galena (PbS) (Fm-3m): theory against experiment

Electron mass. Calculations give 0.136 m_e with PBEsol, 0.19 m_e with r2SCAN+rVV10, 0.151 m_e with PW91, 0.146 m_e with rev-vdW-DF2, 0.197 m_e with GLLB-SC, 0.151 m_e with rVV10, 0.146 m_e with AM05, 0.11 m_e with HSE06+SOC, 0.206 m_e with TASK, 0.153 m_e with PBE, 0.143 m_e with LDA, 0.145 m_e with vdW-DF-cx, 0.174 m_e with r2SCAN and 0.164 m_e with optB88-vdW. Experiment gives 0.16 m_e (300 K, n-type, 1-17e17 cm-3, apparent Faraday mass assuming spherical energy surfaces, Faraday rotation) and 0.1 m_e.

Bulk modulus. Calculations give 60.16 GPa with PBEsol, 57.28 GPa with HSE06, 48.99 GPa with PET-OMat-S (machine-learned potential), 57.8 GPa with optB86b-vdW, 65.25 GPa with LDA, 58.01 GPa with r2SCAN, 53.03 GPa with PBE, 45.3 GPa with PET-OMat, Reuss's bound at 300 K, on a structure that the potential relaxed and DFT didn't, 60.3 GPa with r2SCAN+D3, 56.69 GPa with PET-MAD-S 1.6 (machine-learned potential), 63.5 GPa with RPA, on the r2SCAN+rVV10 structure, 58.6 GPa with PBE0, 48.8 GPa with revPBE and 58.9 GPa with r2SCAN+D4. In the lab it is 59.3 GPa (galena), 52.8 GPa, 62.8 GPa (rocksalt (B1)) and 51 GPa (alpha, rock salt (B1), angle-dispersive powder XRD in DAC).

C44. Calculations give 20.06 GPa with PBE, 20.61 GPa with r2SCAN, 22.1 GPa with r2SCAN0, 21.8 GPa with PBE0, 20.1 GPa with RPBE, 21.2 GPa with r2SCANh, 16.49 GPa with PET-MAD-S 1.6 (machine-learned potential), 5.89 GPa with CHGNet 0.3.0 (machine-learned potential), 20.7 GPa with HSE06+D3, 21.77 GPa with HSE06, 12.34 GPa with PET-OMAD-S (machine-learned potential), 19.93 GPa with PBEsol, 20.79 GPa with SCAN and 20.3 GPa with AM05. In the lab it is 24.8 GPa (300 K).